Calculated properties

Q: What does r2SCAN+U give for the silver manganese fluoride AgMnF3 [Cmcm, No. 63]?
A: The atomic volume is 13 Å^3/atom.

When SrSiN2 (P21/c) is measured, the volume is 13.71 Å³/atom (150 K, diffraction).
Task: estimate the DFT-r2SCAN result for SrSiN2 [P2_12_12_1, No. 19].
Answer: atomic volume 13 Å^3/atom

Q: What does DFT-r2SCAN give for the Hf-Os compound HfOs3 [Pm-3m, No. 221]?
A: The D_calc is 20.16 g/cm3, the decomposition energy ΔE_d (compound minus competing phases) is 311 meV per atom, the E_coh is 7.76 eV atom⁻¹ and the density of states at the Fermi energy is 1.19 per eV per atom.

Q: What does DFT-r2SCAN give for the strontium cerium sulfide Sr3CeS7 [Imm2, No. 44]?
A: The electronic contribution to the dielectric constant from r2SCAN is 6.22.

Task: estimate the r2SCAN+rVV10 result for the rubidium barium chromium oxide Rb2BaCr2O8 [R-3m, No. 166].
Answer: modulus of elasticity in shear 20 GPa and modulus of elasticity in tension 53 GPa

Q: What does r2SCAN+U, at 300 K with vibrations give for the beryllium manganese aluminum oxide BeMnAl2O6 [P-1, No. 2]?
A: The r2SCAN+U volume at room temperature including vibrational effects is 8.60 Å^3/atom.

Task: estimate the r2SCAN+rVV10 result for ZnNa2SiSe4 [I-4, No. 82].
Answer: ΔH_f -0.9 eV atom⁻¹

Q: What does r2SCAN+rVV10 give for VIBr2 [C2/c, No. 15]?
A: The ΔH_f is -1.0 eV atom⁻¹.

Q: What does DFT-r2SCAN give for the thorium osmium silicide ThOsSi3 [I4mm, No. 107]?
A: The D_calc is 9.39 g/cm3, the decomposition energy ΔE_d (compound minus competing phases) is -30 meV per atom, the E_coh is 6.30 eV atom⁻¹ and the density of states at the Fermi energy is 0.29 per eV per atom.

Task: estimate the DFT-PBE result for the Cs-Hg compound CsHg [P-1, No. 2].
Answer: atomic volume 53 Å^3/atom

Task: estimate the DFT-r2SCAN result for Mg2Ni5CuB [I4mm].
Answer: ΔH_f -0.2 eV atom⁻¹

Task: estimate the DFT-HSE06 result for the Cs-Hg-Sn compound Cs2HgSn [Cmcm, No. 63].
Answer: net magnetization 0.0 Bohr magnetons per atom